First-principles data

Cd₄In₆Sb₁₂Te [I4̄3m]
functional: HSE06
calculated smallest valence-to-conduction band separation at the same k-point: 1.44 eV

Ba₁₁AlAs₉ [Iba2]
functional: HSE06
calculated smallest valence-to-conduction band separation at the same k-point: 1.59 eV

niobium oxynitride (NbON) [Pbca]
functional: HSE06
calculated smallest valence-to-conduction band separation at the same k-point: 2.73 eV
experiment: NbON (P21/c): optical gap 2.1 eV (at an unstated temperature, on a film)

CdZnGa3As3S2 [Cm]
functional: HSE06
calculated smallest valence-to-conduction band separation at the same k-point: 1.49 eV

YCo₄Sn₃Sb₉ [R3]
functional: r²SCAN
calculated smallest valence-to-conduction band separation at the same k-point: 0.44 eV

TlGaO₂ [R32]
functional: HSE06
calculated smallest valence-to-conduction band separation at the same k-point: 3.36 eV

GaAsHI [P3m1]
functional: HSE06+D3
calculated smallest valence-to-conduction band separation at the same k-point: 1.21 eV
calculated E_gap with SO coupling: 0.88 eV
ρ: 4.77 g/cm³
E_compound − E_competing phases: 63 meV atom⁻¹

In₃O₃N [R3̄m]
functional: HSE06
calculated smallest valence-to-conduction band separation at the same k-point: 1.34 eV
calculated E_gap with SO coupling: 1.34 eV

GaAlTeO₆ [P3̄1c]
functional: HSE06
calculated smallest valence-to-conduction band separation at the same k-point: 4.02 eV
calculated E_gap with SO coupling: 3.99 eV
ρ: 5.95 g/cm³
E_compound − E_competing phases: 90 meV atom⁻¹

zircon-type LuVO4 [I41/amd]
functional: HSE06
calculated smallest valence-to-conduction band separation at the same k-point: 4.48 eV
experiment: band gap 3.79 eV (normal-incidence reflectance maximum)

KBa11Ru3OsH24O3F [Pm]
functional: HSE06
calculated smallest valence-to-conduction band separation at the same k-point: 3.14 eV

Ba₂MgTeO₆ [Fm3̄m]
functional: HSE06
calculated smallest valence-to-conduction band separation at the same k-point: 4.10 eV
calculated E_gap with SO coupling: 4.10 eV
ρ: 6.48 g/cm³
E_compound − E_competing phases: -63 meV atom⁻¹

ScSb₃Te₆ [R3̄m]
functional: HSE06+D3
calculated smallest valence-to-conduction band separation at the same k-point: 0.73 eV
ρ: 6.53 g/cm³
E_compound − E_competing phases: 11 meV atom⁻¹

Nb₃Sb₂Te₅ [I4̄3m]
functional: HSE06
calculated smallest valence-to-conduction band separation at the same k-point: 1.50 eV

molybdenum(VI) oxide (MoO₃) [Pbcn]
functional: HSE06
calculated smallest valence-to-conduction band separation at the same k-point: 2.69 eV
ρ: 4.24 g/cm³
experiment: MoO3 (orthorhombic alpha-MoO3, Pnma): smallest direct gap 3.2 eV (nanostructure, diffuse reflectance spectroscopy); MoO3 (orthorhombic, Pnma): density 4.69 g/cm³

CaBi₂Te₄ [R3̄m]
functional: r2SCANh
calculated smallest valence-to-conduction band separation at the same k-point: 1.65 eV
ρ: 6.46 g/cm³
E_compound − E_competing phases: 22 meV atom⁻¹